According to HSE06, CdO (P42/mnm, No. 136) has a theoretical band gap of 0.91 eV. In the lab, CdO (Fm-3m) shows an optical gap of 2.5 eV (direct).

At the r2SCAN level, Cs2AgGaF6 (Fm-3m) shows a formation energy per atom of -2.70 eV atom⁻¹.

At the HSE06 level, InTaO4 (C2/m) (+1.5% uniaxial strain along [010], other dimensions held) shows a theoretical minimum direct energy gap of 5.623 eV, a strain energy E_s of 3.111 meV/atom and an applied uniaxial stress (σ > 0 for tension) of 4.591 GPa.

At the LDA level, CrIr3 (Pm-3m) (+1.5% biaxial strain in the (110) plane, other dimensions held) shows a net magnetic moment μ of 0.28 μB per atom.

According to HISS, Sr2FeAuP2 (P-6m2, No. 187) (remark: not the ground state; doubtful: the run may have ended in a false, metastable or unconverged electronic or spin state) has a mean density of states in a window of roughly ±0.2 eV centred on E_F of 0.268 states/eV per atom and a spin polarisation near the Fermi level of 12.07 %.

According to PBEsol, hcp Sr (remark: doubtful) has a Poisson's ratio (Hill) of 0.263, a polycrystalline shear wave velocity of 1.558 km/s and a Debye characteristic temperature from elastic data of 137.8 K. Experimentally, Sr (Fm-3m) has a Poisson's ratio of 0.284 and a transverse speed of sound of 1.45 km/s. Experimentally, Sr (fcc) has a Debye temperature of 147 K (low-temperature value).

At the PBEsol level, La4NiGa3 (Pmm2, No. 25) shows a formation energy per atom of -0.49 eV atom⁻¹.

According to PBEsol, Sr2FeH6 (Fm-3m, No. 225) has a bulk modulus B_0 of 55 GPa.

According to PBEsol, ScInN2 (R3m) has a theoretical band gap of 1.26 eV.

According to LDA, TiHf2O6 (P-31m, No. 162) has a reciprocal of the direction-averaged inverse hole effective mass of 0.789 m0.

According to PBEsol, SrSiN2 (I-42d, No. 122) (at the lattice parameters of SrGeN2) has a theoretical band gap of 3.09 eV. Experimentally, unstrained SrSiN2 (P21/c) has a band gap of 4.2 eV (powder, diffuse reflectance).

According to HSE06+D3(BJ), HgSbP (Cm, No. 8) (-1.6% axial strain in the [010] direction) has a theoretical band gap of 0.00 eV.

At the r2SCAN level, Ca4Fe (Pm-3m, No. 221) shows a formation energy per atom of 0.28 eV atom⁻¹.

At the SevenNet-0 (machine-learned potential) level, PbRuTeO6 (P312, No. 149) ((0001) in-plane biaxial strain of +1%) shows a strain energy E_s of 1.458 meV/atom and a mean in-plane stress (negative in compression) of 1.610 GPa.

According to AM05, Ga3AlAsSb2P (Pm, No. 6) has a mixing energy relative to Ga3AlAsSb3 and Ga3AlAsP3 in the Pmm2 structure of 17.33 meV/atom.

At the r2SCAN level, Zr2NbIr (Ama2, No. 40) (at the lattice parameters of Ta2NbIr) shows a mean density of states in a window of roughly ±0.2 eV centred on E_F of 0.810 states/eV per atom.